We ran SevenNet-l3i5 (machine-learned potential) on Ga$_{2}$AgPt in Pmc2$_{1}$ and found that its volume is 17.8 Å³/atom.

When V2WSiGe5 in P1 is calculated with r2SCAN meta-GGA, the volume is 14.3 Å³/atom.

When MgSc2Pd3 in P4/mmm is calculated with HSE06 hybrid DFT, the volume is 17.4 Å³/atom.

We ran r2SCAN meta-GGA on Sr3CaCd4P6 in Cm and found that its volume is 24.1 Å³/atom.

We ran DFT (PBEsol) on Mg$_{4}$SiGeO$_{8}$ in P3m1 and found that its volume is 10.8 Å³/atom.

When Sn$_{2}$Sr$_{6}$O in P$\bar{3}$m1 is calculated with r2SCAN meta-GGA, the volume is 32.0 Å³/atom.

We ran DFT (PBEsol) on La2Pd6Al in P-3m1 and found that its volume is 18.5 Å³/atom.

Experimentally, Mg2GeO4 (Fd-3m) has a volume of 10.01 Å³/atom (diffraction). When magnesium orthogermanate in Pbam is calculated with rigid-ion Morse (force field), the volume is 9.9 Å³/atom.